First-principles data

r2SCAN meta-GGA run on La2IrGe2 (C2/m) finished: volume = 24 Å³ per atom
r2SCAN+rVV10 run on cobalt mercury tetraselenocyanate (I-4) finished: volume = 20 Å³ per atom [measured: volume = 21.00 Å³/atom (213 K, diffraction)]
r2SCAN+rVV10 run on SnZrSe4 (P2/m) finished: volume = 26 Å³ per atom
r2SCAN+U run on V3W2O12 (Pbcn) finished: volume = 16 Å³ per atom
r2SCAN+rVV10 run on α-cobalt(II) metavanadate finished: volume = 11 Å³ per atom [measured: CoV2O6 (C2): volume = 11.12 Å³/atom (diffraction)]
r2SCAN+rVV10 run on Ca2MgBi2 (Cmc21) finished: volume = 31 Å³ per atom
HSE06 hybrid DFT run on Be15Ge16SbP32 (P-4) finished: volume = 18 Å³ per atom
DFT (PBEsol) run on La2C (R-3m) finished: volume = 27 Å³ per atom
r2SCAN meta-GGA run on ZrMoMn (Cmcm) finished: volume = 17 Å³ per atom
r2SCAN+U run on V5W3O20 (P1) finished: volume = 13 Å³ per atom
r2SCAN meta-GGA run on Lu7Y8RuO32 (Cm) finished: volume = 12 Å³ per atom
PBE0 run on lithium silicofluoride (Fm-3m) finished: volume = 11 Å³ per atom
r2SCAN+rVV10 run on FeGe3S8F48 (C2/m) finished: volume = 14 Å³ per atom
r2SCAN+U run on Fe3NaO5 (Cmcm) finished: volume = 10 Å³ per atom
r2SCAN+U run on kirschsteinite (FeCaSiO4) finished: volume = 12 Å³ per atom
r2SCANh run on Ag16Ga7Al8VS32 (I-4) finished: volume = 21 Å³ per atom
r2SCAN+U run on LiNbO3-type manganese metatitanate finished: volume = 11 Å³ per atom [measured: MnTiO3 (R-3): volume = 10.89 Å³/atom (diffraction)]
r2SCAN meta-GGA run on Bi13O20 (I23) finished: volume = 17 Å³ per atom [measured: volume = 16.32 Å³/atom (diffraction)]
r2SCAN+rVV10 run on calcium hydride iodide (P4/nmm) finished: volume = 23 Å³ per atom [measured: volume = 24.70 Å³/atom (diffraction)]
r2SCAN meta-GGA run on Mn2Fe (I4/mmm) finished: volume = 13 Å³ per atom
r2SCAN meta-GGA run on Au2SrAs4 (Fddd) finished: volume = 25 Å³ per atom
r2SCAN+rVV10 run on In9Co2K (P6/mmm) finished: volume = 23 Å³ per atom [measured: volume = 23.63 Å³/atom (293 K, diffraction)]
r2SCAN meta-GGA run on RhBi4Ge5O18 (Pm) finished: volume = 15 Å³ per atom
DFT (PBEsol) run on AlV4GeC2 (P-6m2) finished: volume = 12 Å³ per atom
r2SCANh run on antifluorite magnesium methanide finished: volume = 13 Å³ per atom
r2SCANh run on Bi24ScGa7O48 (Cm) finished: volume = 16 Å³ per atom
r2SCANh run on ordered Mg2Ta0.875Nb0.125N3 (Pm) finished: volume = 13 Å³ per atom
HSE06+D3 run on BiAs3Te6 (R3m) finished: volume = 27 Å³ per atom
r2SCAN meta-GGA run on Al4Pd4La3 (Immm) finished: volume = 21 Å³ per atom
r2SCAN+rVV10 run on ZrGaSe (P4/nmm) finished: volume = 19 Å³ per atom
r2SCAN meta-GGA run on Nb5C4 (C2/m) finished: volume = 12 Å³ per atom
r2SCAN meta-GGA run on W2Sc (Fd-3m) finished: volume = 18 Å³ per atom